Calculated properties

## GaAl2Sb2As(100) slab (Imm2), 10.7 Å thick
r2SCAN meta-GGA results
mean nearest-neighbour distance: 2.516 Å
film thickness (nucleus to nucleus): 9.125 Å
shortest interatomic distance: 2.414 Å

## AlGa3N4 (Cm)
PET-MAD-S 1.6+D3(BJ) (machine-learned potential) results
formation energy per atom: -1.0 eV/atom

## PbSnO2 (P4/nmm), 2D slab, 4-layer
PBE+D3(BJ) results
remark: doubtful
height difference Δz between the highest and lowest atoms: 17.30 Å

## MgBi2O6(100) slab (P42/mnm), 7.3 Å thick
LAK results
computed band-gap energy: 1.2 eV
observed: bulk MgBi2O6 (P42/mnm): optical gap = 1.61 eV (diffuse reflectance)

## 2H-SiC
DFT (PBEsol) results
volume per atom: 10 Å³ per atom
observed: volume = 10.34 Å³/atom (diffraction)

## AgGaTe2 (I-42d), (110) surface, 8.9 Å film
DFT (PBEsol) results
surface energy γ: 0.3 J/m^2

## ZnSiSb2(11-20) slab (R3m), 4.3 Å thick
DFT (PBEsol) results
VBM depth below vacuum: 5.0 eV

## phi-AgIn2 (I4/mcm), neutral In-on-Ag antisite, 24-atom cell, Ag-rich
r2SCAN meta-GGA results
remark: doubtful: it includes the strain energy of another functional's geometry
E_form: 0.2 eV